compound; space group; functional; volume per atom [Å³/atom]; expt.
HgCoF5; C2/c; r²SCAN+U; 14.1; -
MgSn(BO3)2; R-3; HSE06; 9.6; volume 9.55 Å³/atom (diffraction)